crystal; symmetry; system; functional; remark; highest phonon wavenumber at q = 0 (without LO–TO splitting) [cm^-1]; observed
InN; -; -1.5% uniaxial strain parallel to [0001]; vdW-DF-cx; without LO-TO splitting; 542; InN (F-43m): highest zone-centre phonon = 457 cm⁻¹ (film, Raman scattering)
WMoS4; P-6m2; +2.25% biaxial strain in the (0001) plane, other dimensions held; GFN1-xTB (tight binding); "doubtful: it relaxed to a cell whose proportions differ from the given one's by over 8%; without LO-TO splitting"; 429; -
TiMoN2; R-3m; -; MACE-MPA-0 (machine-learned potential); without LO-TO splitting; 454; -
ZrS₂; -; 2D sheet, -1% in-plane biaxial strain; MACE-MPA-0 (machine-learned potential); without LO-TO splitting; 319; -
TiN; -; (001) biaxial strain, ε_∥ = +3.6%, ε_⊥ = 0; PBE; without LO-TO splitting; 488; -
α-Ga2O3; R-3c; -; PBEsol; without LO-TO splitting; 670; Ga2O3 (corundum, R-3c): highest zone-centre phonon = 686.7 cm⁻¹ (film, Raman scattering)
SrMg; Pm-3m; at 4 GPa; r2SCAN+D4; without LO-TO splitting; 209; -
SiGe; P2₁/m; +2% (001) biaxial strain; r2SCAN; without LO-TO splitting; 480; Si0.5Ge0.5 (diamond-type random alloy, Fd-3m): highest zone-centre phonon = 490 cm⁻¹ (film, 300 K, Raman scattering)